First-principles data

When tetragonal MoNTi [I41md] is calculated with PET-OMat-S (machine-learned potential), the shear modulus (Hill average) is 75.12 GPa, the Young's modulus (Hill average) is 200.6 GPa, the elastic constant C11 is 386.4 GPa, the elastic constant C12 is 161.0 GPa, the elastic constant C13 is 141.1 GPa and the elastic constant C33 is 234.8 GPa.
We ran PET-OMat-S (machine-learned potential) on hexagonal Co6NbW [P-6m2] and found that its shear modulus (Hill average) is 124.4 GPa, its Young's modulus (Hill average) is 317.9 GPa, its elastic constant C11 is 419.5 GPa, its elastic constant C12 is 169.5 GPa, its elastic constant C13 is 129.9 GPa and its elastic constant C33 is 445.6 GPa.
When tetragonal Ge4TaW [P4/mmm] is calculated with MACE-MPA-0 (machine-learned potential), the shear modulus (Hill average) is 106.5 GPa, the Young's modulus (Hill average) is 263.8 GPa, the elastic constant C11 is 269.0 GPa, the elastic constant C12 is 130.3 GPa, the elastic constant C13 is 94.67 GPa and the elastic constant C33 is 340.8 GPa.
We ran PET-OMAD-S (machine-learned potential) on tetragonal ordered Cd0.5Zn0.5S [P-4m2] and found that its shear modulus (Hill average) is 23.91 GPa, its Young's modulus (Hill average) is 64.17 GPa, its elastic constant C11 is 105.6 GPa, its elastic constant C12 is 36.73 GPa, its elastic constant C13 is 58.64 GPa and its elastic constant C33 is 90.11 GPa.
When hexagonal B2Co3Lu [P6/mmm] is calculated with PET-OMAD-S (machine-learned potential), the shear modulus (Hill average) is 116.5 GPa, the Young's modulus (Hill average) is 296.8 GPa, the elastic constant C11 is 374.4 GPa, the elastic constant C12 is 109.9 GPa, the elastic constant C13 is 164.0 GPa and the elastic constant C33 is 340.2 GPa.
We ran EAM (force field) on cubic CuNiTiW [F-43m] (remark: doubtful: the cell is unstable against strain in DFT) and found that its shear modulus (Hill average) is 67.32 GPa, its Young's modulus (Hill average) is 179.4 GPa, its elastic constant C11 is 222.0 GPa, its elastic constant C12 is 156.2 GPa, its elastic constant C44 is 108.3 GPa and its Poisson's ratio (Hill average) is 0.332.
When full-Heusler Ni2SnTi (at 6 gigapascals) is calculated with PET-OMAD-S (machine-learned potential), the shear modulus (Hill average) is 45.53 GPa, the Young's modulus (Hill average) is 126.3 GPa, the elastic constant C11 is 210.0 GPa, the elastic constant C12 is 175.7 GPa, the elastic constant C44 is 85.40 GPa and the Poisson's ratio (Hill average) is 0.388.
When rock-salt LiCl [Fm-3m] (at 7.5 GPa) is calculated with PBEsol, the shear modulus (Hill average) is 38.75 GPa, the Young's modulus (Hill average) is 97.17 GPa, the elastic constant C11 is 130.0 GPa, the elastic constant C12 is 33.71 GPa and the elastic constant C44 is 33.51 GPa. Measurements on LiCl (Fm-3m) at ambient pressure find a C11 of 49.4 GPa (300 K) and a C12 of 23.1 GPa (single crystal, 300 K). Measurements on LiCl (NaCl structure, Fm-3m) at ambient pressure find a Young's modulus of 47.97 GPa (polycrystal, 298 K, Voigt-Reuss-Hill average of single-crystal constants, from single-crystal elastic constants). Measurements on LiCl (rock salt, Fm-3m) at ambient pressure find a shear modulus of 19.23 GPa (295 K, Hill average of single-crystal constants, ultrasonic pulse). Measurements on LiCl (rock-salt, Fm-3m) at ambient pressure find a C44 of 24.6 GPa (single crystal, 298 K).